Simulation summary

DFT (r2SCAN) predicts that LiCoV4O8 [F-43m, #216] has a volume of 10 Å³ per atom.

r2SCAN+rVV10 gives CaSi2O5 [P21/c] a volume of 12 Å³ per atom. Experimentally, CaSi2O5 (C2/c) has a volume of 10.00 Å³/atom (diffraction).

r2SCAN+U gives CoScAlO4 [P2/m, #10] a volume of 11 Å³ per atom.

DFT (r2SCAN) predicts that Co4Sc3Cr2V3O16 [P2_1, #4] has a volume of 11 Å³ per atom.

hybrid DFT (HSE06) gives Cr2B9P13 [R3m, #160] a volume of 12 Å³ per atom.

DFT (r2SCAN) predicts that Ag4AuGa3(SO4)8 [C2/m, #12] has a volume of 13 Å³ per atom.

r2SCAN+rVV10 gives EuAg7Cd4InSn3Te12S4 [P1, #1] a volume of 31 Å³ per atom.

hybrid DFT (HSE06) predicts that HgZn6O7 [P6_3, #173] has a volume of 13 Å³ per atom.

DFT (r2SCAN) gives TiVMoN3 [P-6] a volume of 10 Å³ per atom.

HSE06+D3 gives ordered MgTe0.2Se0.8 [R3m, #160] a volume of 20 Å³ per atom.

DFT (r2SCAN) gives Ba4V2O8Te [C2/m, #12] a volume of 21 Å³ per atom.

DFT (r2SCAN) predicts that V6N7 [P-6m2, #187] has a volume of 8 Å³ per atom.

r2SCAN+rVV10 gives MgBe4O5 [I-4, #82] a volume of 8 Å³ per atom.

r2SCAN+rVV10 gives Mg4W3Mo2N10H2 [P63/mmc] a volume of 9 Å³ per atom.

DFT (r2SCAN) predicts that Ga2HfSe2S2 [P-3m1, #164] has a volume of 25 Å³ per atom.

DFT (r2SCAN) gives MoGeSi [P4/nmm, #129] a volume of 15 Å³ per atom.